First-principles data

HSE06 gives osarsite (OsAsS) a computed direct band gap of 2.214 eV.

In experiments on Ca2AsI (R-3m), the volume is 31.10 Å³/atom (diffraction). PBEsol+D3 predicts that Ca2AsI (R-3m) has a V/N of 28.8 Å³ per atom.